Computed values

- orthorhombic NdNiO3 in Pnma: HSE06 (remark: 4f moments left out) max abs(m) in Ni atomic spheres 1.18 μ_B; vs observed: ordered moment = 0.9 μB (perovskite, for Ni, approximate value, polarized neutron diffraction)
- triclinic CoV3O8 in P1: HSE06 max abs(m) in Co atomic spheres 2.50 μ_B, max abs(m) in V atomic spheres 0.67 μ_B; vs observed: CoV3O8 (alpha, orthorhombic Ibam): ordered moment = 3.53 μB (for Co, 5 K, single crystal neutron diffraction)
- trigonal MgPtAsO6 in P-31c: HSE06 max abs(m) in Pt atomic spheres 0.22 μ_B, max abs(m) in O atomic spheres 0.12 μ_B
- AgPdPtO4 in Imma: HSE06 max abs(m) in Pd atomic spheres 0.55 μ_B, max abs(m) in O atomic spheres 0.15 μ_B
- Sr2CrO3Cl in P4/nmm: HSE06 max abs(m) in Cr atomic spheres 2.32 μ_B
- orthorhombic Sr3RuN3 in Cmcm: HSE06 max abs(m) in Ru atomic spheres 0.43 μ_B, max abs(m) in N atomic spheres 0.13 μ_B
- Ba2SrReO6 in R-3: HSE06 max abs(m) in Re atomic spheres 0.45 μ_B
- monoclinic Cs2U3WO12 in C2/m: HSE06 max abs(m) in U atomic spheres 0.88 μ_B
- tetragonal Cu2VS4 in P-42m: HSE06 max abs(m) in Cu atomic spheres 0.17 μ_B, max abs(m) in V atomic spheres 0.15 μ_B, max abs(m) in S atomic spheres 0.13 μ_B
- K3Ag2FeCl9 in C2/m: HSE06 max abs(m) in Fe atomic spheres 4.05 μ_B, max abs(m) in Ag atomic spheres 0.17 μ_B, max abs(m) in Cl atomic spheres 0.15 μ_B
- monoclinic CuMgP2O7 in P21/c: HSE06 max abs(m) in Cu atomic spheres 0.79 μ_B
- BaAgPdF6 in P1: HSE06 max abs(m) in Pd atomic spheres 0.61 μ_B, max abs(m) in F atomic spheres 0.12 μ_B
- tetragonal FeTiTaO6 in P42nm: HSE06 max abs(m) in Fe atomic spheres 4.07 μ_B
- Cu3Fe(PO4)4 in Pm: HSE06 max abs(m) in Fe atomic spheres 4.00 μ_B
- monoclinic KAgCoCl6 in C2: HSE06 max abs(m) in Co atomic spheres 2.69 μ_B, max abs(m) in Ag atomic spheres 0.63 μ_B, max abs(m) in Cl atomic spheres 0.23 μ_B
- tetragonal CrZrF6 in I4/mmm: HSE06 max abs(m) in Cr atomic spheres 3.18 μ_B
- trigonal GdCrSeO6 in P-31c: HSE06 max abs(m) in Gd atomic spheres 6.88 μ_B, max abs(m) in Cr atomic spheres 2.41 μ_B
- Na2Cu2(P2O7)F2 in C2/c: HSE06 max abs(m) in Cu atomic spheres 0.79 μ_B
- tetragonal CaAgCl4 in I41md: HSE06 max abs(m) in Ag atomic spheres 0.42 μ_B, max abs(m) in Cl atomic spheres 0.16 μ_B
- trigonal BaScIrO6 in P312: HSE06 max abs(m) in Ir atomic spheres 0.77 μ_B, max abs(m) in O atomic spheres 0.21 μ_B
- monoclinic VAs3O9 in Cc: HSE06 max abs(m) in V atomic spheres 1.54 μ_B
- Fr2VOF4·H2O in C2/c: HSE06 max abs(m) in V atomic spheres 0.73 μ_B
- tetragonal CsMnIn2Br5 in I4/mcm: HSE06 max abs(m) in Mn atomic spheres 4.41 μ_B
- tetragonal RbCoBr4 in I41/amd: HSE06 max abs(m) in Co atomic spheres 2.88 μ_B, max abs(m) in Br atomic spheres 0.15 μ_B